DFT results

Within optB88-vdW, Al$_2$GeS (#122) is found to have an average electron effective mass of 0.34 m₀.
LaTiPt$_2$Ge$_2$ (#164) was studied in PBEsol, where its density of states N(E) averaged over approximately E$_F$ ± 0.2 eV equals 0.640 states/eV per atom.
WHfS$_2$Te$_2$ (#164) was studied in BEEF-vdW, where its calculated band gap equals 0.0 eV.
Ni$_2$Se$_3$ (#148) was studied in PBEsol+DMFT, where its largest persistent d-electron local moment in the paramagnet equals 0.151 Bohr magnetons, its largest instantaneous d-shell magnetic moment equals 1.088 Bohr magnetons and its mass enhancement factor equals 1.245.
Sr$_2$BiTaO$_6$ (#38) was studied in HSE06@PBE, where its calculated smallest valence-to-conduction band gap at the same k-point equals 4.774 eV.
Within PBEsol, TaFe2 (Fd-3m) is found to have a density of states N(E) averaged over approximately E$_F$ ± 0.2 eV of 1.375 states/eV per atom, a spin polarization near E$_F$ of -14.90 %, a G$_{VRH}$ of 113.1 GPa, a Hill-averaged Young's modulus of 285.4 GPa, a C11 of 322.3 GPa and a C12 of 137.9 GPa. When TaFe2 (P63/mmc) is measured, the Young's modulus is 282 GPa (nanoindentation).
Within LDA, ZnLi7 (Fm-3m) is found to have a density of states N(E) averaged over approximately E$_F$ ± 0.2 eV of 0.470 states/eV per atom.
Within vdW-DF-C09, ordered Mg$_{0.6}$Hg$_{0.4}$Se$_{0.4}$Te$_{0.6}$ (#44) is found to have an average electron effective mass of 0.12 m₀.